First-principles data

InAl2NAs2 (P3m1), -3% biaxial strain in the (0001) plane by PBEsol+D3(BJ) => volume 18.8 Å³ per atom
Ti₂NbWN₂ (P4mm) by PET-MAD-S 1.6 (machine-learned potential) => volume 12.3 Å³ per atom
K₂AcLaTe₄ (P2/m) by SOGGA => volume 38.4 Å³ per atom
SrPbF₆ (Fm-3m) by PET-MAD-S 1.6 (machine-learned potential) => volume 22.5 Å³ per atom [experiment: SrPbF6 (P42/mmc): volume 15.20 Å³/atom (diffraction)]
WRuNi₂ (I4/mmm) by WC => volume 12.5 Å³ per atom
A15 Zr₃Au by PBEsol => volume 20.2 Å³ per atom [experiment: volume 20.64 Å³/atom (diffraction)]
perovskite BiInO₃ (Pna2₁), biaxial ε_∥ = +1%, (010) plane by HSE06 => volume 14.3 Å³ per atom [experiment: unstrained BiInO3 (Pna21): volume 13.99 Å³/atom (diffraction)]
Ti₃RhAl₃Sn₂ (P-62m) by PBEsol => volume 17.4 Å³ per atom
Li₃Sr₃P₂Sb (P-62m) by PET-OMAD-S (machine-learned potential) => volume 23.1 Å³ per atom
Ti₂V₂Ir (I4/mmm) by LAK => volume 15.0 Å³ per atom
rock-salt CaTe (Fm-3m), biaxial ε_∥ = +4.5%, (110) plane by vdW-DF-cx => volume 33.7 Å³ per atom [experiment: unstrained CaTe (Fm-3m): volume 31.93 Å³/atom (diffraction)]
CsKNa2Te2 (P-3m1) by PBEsol+D3(BJ) => volume 33.5 Å³ per atom